DFT results

## Mo1 Se4 Ti1, nanosheet, on the lattice of WMoSe4
GGA-PBEsol results
average nearest-neighbour interatomic distance: 2.509 Å
out-of-plane distance between the outermost atoms: 3.368 Å
Ti-site bond length averaged over the 6 nearest neighbours: 2.526 Å

## Cr1 N1 (#139)
PET-OMat-S (machine-learned potential) results
isotropic shear modulus μ (Hill approximation): 135.2 GPa
Hill Young's modulus EH: 330.2 GPa
Hill-averaged Poisson ratio: 0.221
longitudinal wave speed cL in a polycrystal: 7.785 km/s
S-wave velocity of the polycrystalline material: 4.657 km/s
Debye temperature from elastic wave velocities: 743.4 K
experiment: Cr1 N1 (Fm-3m): Young's modulus 400 GPa (298 K), Poisson's ratio 0.22 (film)

## Cd1 Pb1 S2 (#156), at 1 GPa
r²SCAN results
mean atomic volume: 29.3 Å³ per atom

## Ca2ZnN2 (I4/mmm), +2.4% uniaxial strain along [110], other dimensions held
HSE06@PBE results
computed minimum direct energy gap: 1.953 eV
experiment: unstrained Ca2ZnN2 (crystalline Ca2ZnN2, I4/mmm): smallest direct gap 1.9 eV (powder)